## Co2GeSiS6 (space group P42cm)
r2SCAN results
site magnetic moment (max.): 2.19 μB
net magnetization: 0.00 T
FM stabilisation energy against the most favourable competing order: -131.7 meV per magnetic atom

## sodium manganese dioxide (NaMnO2) (space group I4_1/amd)
r2SCANh results
site magnetic moment (max.): 3.28 μB
net magnetization: 0.00 T
FM stabilisation energy against the most favourable competing order: -44 meV per magnetic atom
observed: NaMnO2 (C2/m): ordered moment = 2.92 μB (for Mn, neutron powder diffraction)